Computed values

formula	symmetry	system	theory	K<sub>0</sub> [GPa]	expt.
SiC	R-3	-	r2SCAN	141	SiC (β (cubic), F-43m): bulk modulus 224 GPa
TbBiV2W2O12	P21	-	r2SCAN+U	146	-
K3In13As10	R3m	-	r2SCAN+rVV10	46	-
YSiBr<sub>5</sub>	P2<sub>1</sub>/m, no. 11	-	r2SCAN	6	-
2H-copper gallium oxide	P6<sub>3</sub>/mmc, no. 194	-	r2SCAN+U	172	CuGaO2 (delafossite, R-3m): bulk modulus 202 GPa (powder)
BeZn<sub>3</sub>Si<sub>2</sub>O<sub>8</sub>	R3, no. 146	-	r2SCAN	145	-
Al<sub>3</sub>Cu<sub>2</sub>Ac	P6/mmm, no. 191	-	r2SCAN	92	-
Li3Zn2Sn4	P63/mmc	-	r2SCAN	46	-
Cs<sub>2</sub>N<sub>4</sub>O<sub>3</sub>	Pmc2<sub>1</sub>, no. 26	-	r2SCAN+rVV10	22	-
ZnGe8S	Imm2	-	r2SCAN	70	-
CaGa2N2	P-6m2	-	r2SCAN	133	-
Tl<sub>3</sub>Zr	I4/mmm, no. 139	-	r2SCAN+rVV10	71	-
K5MnZrNbO5F6	P-421m	-	r2SCAN+U+rVV10	81	-
AgSn2SbTe2Se2	Cmmm	-	r2SCAN+rVV10	53	-
Bi<sub>28</sub>Sn<sub>11</sub>Sr<sub>28</sub>K<sub>4</sub>	P23, no. 195	-	r2SCAN+rVV10	29	-
Ti<sub>3</sub>Cu<sub>3</sub>Li<sub>5</sub>GeO<sub>12</sub>	P-1, no. 2	-	r2SCAN+U	115	-
Nb<sub>2</sub>SiS	P-6m2, no. 187	-	PBEsol	185	-
germanium dioxide	I4/m, no. 87	spin-unpolarized	r2SCAN+U	148	GeO2 (tetragonal, P42/mnm): bulk modulus 259 GPa
TaTiGdCaO<sub>7</sub>	Imma, no. 74	-	r2SCAN	181	-
pyrite-type iron(II) fluoride	-	-	r2SCAN	113	FeF2 (P42/mnm): bulk modulus 100 GPa
Ti<sub>3</sub>O	R-3c, no. 167	-	r2SCAN	164	-
ordered PdSe<sub>0.5</sub>S<sub>1.5</sub>	P2<sub>1</sub>, no. 4	-	r2SCAN	38	-
Li16Cu5Ge5Te3	R3m	-	r2SCAN	44	-
SrSe<sub>3</sub>	P-42<sub>1</sub>m, no. 113	-	r2SCAN+rVV10	41	-
Th<sub>6</sub>ZnS<sub>4</sub>	Cmcm, no. 63	-	r2SCAN	98	-
Ba<sub>2</sub>Si<sub>3</sub>O<sub>12</sub>Te<sub>2</sub>	P2<sub>1</sub>3, no. 198	-	r2SCAN	79	-
FeMn<sub>3</sub>Ge<sub>4</sub>	R3, no. 146	-	r2SCAN	91	-
Cu2O3	Fdd2	-	r2SCAN	118	-
Ag<sub>3</sub>Ge<sub>2</sub>Si<sub>3</sub>P<sub>6</sub>	I-43m, no. 217	-	r2SCAN+rVV10	84	-
MnP-type nickel monosilicide	Pnma, no. 62	-	PBEsol	185	bulk modulus 165 GPa (powder, 300 K, synchrotron X-ray diffraction in a diamond anvil cell)
Nb6V3O11	P-3m1	-	r2SCAN	217	-
(NH4)2K10LiZn6RhF28	P1	-	r2SCAN+rVV10	60	-